Computed values

Q: What does r2SCAN give for bcc Ta?
A: The cell volume per atom is 18.2 Å³/atom.
As measured, it has a volume of 18.01 Å³/atom (diffraction).

Q: What does LDA give for tetragonal Ge3 Pb1 in P-4m2, tetragonal?
A: The cell volume per atom is 25.4 Å³/atom.

Q: What does CHGNet 0.3.0 (machine-learned potential) give for hexagonal Al1 C2 Ga1 W4 in P-6m2, hexagonal (+0.5% strain applied along the [0001] axis)?
A: The cell volume per atom is 13.4 Å³/atom.

Task: estimate the PBEsol result for monoclinic Ag7 Cu3 Pd2 Sn4 in Pm, monoclinic (-1.2% strain applied along the [001] axis).
Answer: cell volume per atom 16.6 Å³/atom

Q: What does PBE give for NbW2Ta in P2/m?
A: The cell volume per atom is 17.0 Å³/atom.

Task: estimate the PBE result for rhombohedral O13 Ti8 in R-3, rhombohedral.
Answer: cell volume per atom 11.7 Å³/atom

Q: What does PBE give for monoclinic B2 C3 Hf2 Ti3 in Cm, monoclinic (+0.5% biaxial strain parallel to (010))?
A: The cell volume per atom is 11.9 Å³/atom.

Q: What does Tersoff (force field) give for rhombohedral Ge1 Si1 in R3m, rhombohedral?
A: The cell volume per atom is 21.3 Å³/atom.

Task: estimate the MACE-MPA-0 (machine-learned potential) result for monoclinic Lu1 O7 Si2 Y1 in C2, monoclinic (+0.75% strain applied along the [010] axis).
Answer: cell volume per atom 13.1 Å³/atom

Task: estimate the r2SCAN result for alpha-quartz SiO2 in P3221.
Answer: cell volume per atom 12.6 Å³/atom
Experimentally, SiO2 (P3221) has a volume of 13.03 Å³/atom (diffraction).

Task: estimate the MACE-MPA-0 (machine-learned potential) result for orthorhombic V1 W2 in Fmmm, orthorhombic (-1.6% biaxial strain parallel to (001)).
Answer: cell volume per atom 15.2 Å³/atom

Q: What does SevenNet-l3i5+D3(BJ) (machine-learned potential) give for monoclinic Ga3 In1 O6 in Cm, monoclinic?
A: The cell volume per atom is 11.7 Å³/atom.

Task: estimate the rev-vdW-DF2 result for 3R-MoS2 in R3m, rhombohedral (+1.5% biaxial strain parallel to (0001)).
Answer: cell volume per atom 18.2 Å³/atom
In the lab, unstrained MoS2 (R3m) shows a volume of 17.68 Å³/atom (diffraction).

Q: What does PBEsol give for C15 CaPd2?
A: The cell volume per atom is 18.3 Å³/atom.

Task: estimate the revPBE+D3(BJ) result for GaB6As5Sb2 in R3m.
Answer: cell volume per atom 15.7 Å³/atom

Q: What does optB88-vdW give for ZrTiN2 in P4/mmm?
A: The cell volume per atom is 11.1 Å³/atom.

Task: estimate the PBE result for HfZrC2 in P4/mmm.
Answer: cell volume per atom 12.8 Å³/atom

Task: estimate the PBEsol result for orthorhombic Al1 As1 In1 Sb1 in Pmm2, orthorhombic.
Answer: cell volume per atom 22.6 Å³/atom

Q: What does r2SCAN+D3(BJ) give for hexagonal As1 Ga1 in P63/mmc, hexagonal?
A: The cell volume per atom is 18.8 Å³/atom.
Measurements on As1 Ga1 (F-43m) find a volume of 22.59 Å³/atom (diffraction).

Task: estimate the PBEsol result for trigonal Mg1 O3 Zn2 in P3m1, trigonal.
Answer: cell volume per atom 11.8 Å³/atom

Q: What does r2SCAN give for trigonal Cd1 Pb2 Te3 in P-3m1, trigonal?
A: The cell volume per atom is 32.5 Å³/atom.

Task: estimate the PBEsol result for hexagonal Si1 Th1 in P63/mmc, hexagonal (+3% strain applied along the [0001] axis).
Answer: cell volume per atom 33.2 Å³/atom
In experiments on unstrained Si1 Th1 (Pnma), the volume is 24.08 Å³/atom (diffraction).

Q: What does RPBE give for tetragonal Ge1 S4 Sb1 Y1 in I-4m2, tetragonal?
A: The cell volume per atom is 24.7 Å³/atom.

Q: What does MACE-MPA-0 (machine-learned potential) give for Co2HfSi2 in I4/mmm (+1.6% biaxial strain in the (001) plane)?
A: The cell volume per atom is 13.7 Å³/atom.

Q: What does PBE+D3(BJ) give for rhombohedral Cu2 H1 N1 in R3m, rhombohedral?
A: The cell volume per atom is 9.6 Å³/atom.

Q: What does PET-MAD-S 1.6 (machine-learned potential) give for tetragonal Ge2 Hf3 in P4/mbm, tetragonal (+2.4% strain applied along the [110] axis)?
A: The cell volume per atom is 18.8 Å³/atom.

Task: estimate the PBE result for Ba3PBi in P63/mmc.
Answer: cell volume per atom 42.7 Å³/atom

Task: estimate the PBE result for monoclinic Ga4 N6 Sc1 Y1 in Cm, monoclinic.
Answer: cell volume per atom 13.1 Å³/atom

Q: What does AM05 give for Cd4S3Se in Amm2 (-1.5% uniaxial strain along [010])?
A: The cell volume per atom is 25.4 Å³/atom.

Task: estimate the LDA result for Os2P2NI in Pc.
Answer: cell volume per atom 15.5 Å³/atom

Task: estimate the rVV10 result for MnTe in Fm-3m (remark: not the ground state).
Answer: cell volume per atom 24.2 Å³/atom
Experimentally, MnTe (P63/mmc) has a volume of 24.89 Å³/atom (diffraction).

Task: estimate the PBEsol result for orthorhombic Hg1 Mg5 O6 in Cmmm, orthorhombic (at 5 GPa).
Answer: cell volume per atom 10.2 Å³/atom